DFT results

| compound | space group | system | functional | remark | result | expt. |
|---|---|---|---|---|---|---|
| In$_{3}$Ga$_{3}$AsP$_{5}$ | Pm, no. 6 | - | DFT-r2SCAN | - | mean atomic volume 24.5 Å3/atom | - |
| UGeSe | I4/mmm, no. 139 | under uniaxial strain of +1% in the [001] direction | PBEsol+SOC | doubtful | density of states within about 0.2 eV of the Fermi energy 1.456 states/eV per atom; highest spin magnetic moment among all atomic sites 1.288 μB; magnitude of the largest atomic orbital magnetic moment 1.800 μB | unstrained UGeSe (UGeTe type, I4/mmm): ordered moment 0.3 μB (for U) |
| Pd4AgAu2 | C2 | C2 order | DFT-r2SCAN | - | formation energy from the elements -0.08 eV per atom | - |
| VMnAl2 | P4/mmm | - | DFT (LDA) | without LO-TO splitting | top zone-centre optical mode 365 1/cm | - |
| Cd4MgSTe4 | R3m | - | DFT-HSE06 | - | computed energy band gap 1.25 eV | - |
| Fe$_{2}$PtAlC | P4/mmm, no. 123 | - | DFT-r2SCAN | doubtful | min. optical phonon freq. at Γ (imag. as negative) -68.18 1/cm | - |
| Nb$_{4}$Ta$_{3}$Mo$_{2}$ | P$\bar{3}$m1, no. 164 | - | MS1 | doubtful | density of states within about 0.2 eV of the Fermi energy 0.984 states/eV per atom | - |
| MgHg$_{2}$Zn$_{2}$Se$_{5}$ | C222$_{1}$, no. 20 | - | PET-OMat-S (machine-learned potential) | - | VRH shear modulus G 18.73 GPa; VRH Young's modulus 49.62 GPa; ν (Hill average) 0.325; longitudinal sound speed in the polycrystalline material 3.515 km s⁻¹; aggregate shear-wave velocity V$_{S}$ 1.790 km s⁻¹; Debye temperature from elastic wave velocities 199.0 K | - |
| Na$_{2}$OsCl$_{6}$ | R$\bar{3}$, no. 148 | -1.5% (0001) biaxial strain | PBEsol+SOC | doubtful | computed energy band gap 0.00 eV | - |
| Ag$_{6}$Pd | R$\bar{3}$, no. 148 | - | DFT-HSE06 | - | second-order elastic constant C$_{33}$ 160.1 GPa; second-order elastic constant C$_{44}$ 29.35 GPa; ν (Hill average) 0.344; longitudinal sound speed in the polycrystalline material 3.703 km s⁻¹; aggregate shear-wave velocity V$_{S}$ 1.807 km s⁻¹; Debye temperature from elastic wave velocities 233.9 K | - |
| BiTiO$_{3}$ | P6$_{3}$/mmc, no. 194 | - | DFT-PBEsol | - | computed energy band gap 0.00 eV | - |
| Hf4Si2CN | P-3m1 | - | DFT-PBEsol | - | bulk elastic modulus 182 GPa | - |
| Ta5AgIn4 | P4/mmm | at 4 GPa | PET-OMAD-S (machine-learned potential) | - | mean atomic volume 18.0 Å3/atom | - |
| AgCuAl$_{2}$Te$_{4}$ | I$\bar{4}$, no. 82 | - | DFT-PBEsol | - | mean atomic volume 28.4 Å3/atom | - |
| Zr$_{2}$S | P6$_{3}$/mmc, no. 194 | P = 2.5 GPa | DFT-PBEsol | - | mean atomic volume 19.4 Å3/atom | - |
| AuCl$_{3}$ (gold trichloride) | P2$_{1}$/c, no. 14 | P = 2 GPa | r2SCAN+D3(BJ) | - | distance from chlorine to the furthest atom in its first coordination sphere 2.346 Å; relative volume change -10.21 % | - |
| In$_{3}$P$_{2}$Sb | I4/mmm, no. 139 | - | DFT-PBEsol | - | min. optical phonon freq. at Γ (imag. as negative) 18.74 1/cm | - |
| Heusler FeCo$_{2}$Ge | Fm$\bar{3}$m, no. 225 | +2% (001) biaxial strain | DFT-r2SCAN | - | net magnetic moment μ 1.50 μB/atom | unstrained FeCo2Ge (full-Heusler, Fm-3m): saturation moment per atom 1.435 μB |
| PuRu | Pm$\bar{3}$m, no. 221 | under uniaxial strain of +2.4% in the [110] direction | AM05 | doubtful | density of states within about 0.2 eV of the Fermi energy 2.454 states/eV per atom; ⟨v$_{F}$⟩ 1.670 10⁵ m/s; spin polarization P close to the Fermi level 80.48 %; highest spin magnetic moment among all atomic sites 4.697 μB; strain energy 0.464 meV per atom; σ$_{uniaxial}$ (tensile > 0) 0.620 GPa | - |
| Pb$_{3}$Zn$_{3}$S$_{2}$Se$_{4}$ | P3m1, no. 156 | - | optB88-vdW | - | formation energy from the elements -0.58 eV per atom | - |
| IrCu5 | Cmmm | - | DFT-PBEsol | - | density of states within about 0.2 eV of the Fermi energy 0.518 states/eV per atom | - |
| PbGeP2 | I-42d | - | DFT-PBEsol | - | formation energy from the elements 0.11 eV per atom | - |
| LaWO$_{4}$ | I4$_{1}$/a, no. 88 | - | DFT-r2SCAN | - | mean atomic volume 14.3 Å3/atom | - |
| Sr$_{3}$WO$_{6}$ (tristrontium tungstate) | C2/m, no. 12 | - | DFT-PBEsol | - | harmonic mean of the directional hole effective masses 2.492 m_0 | - |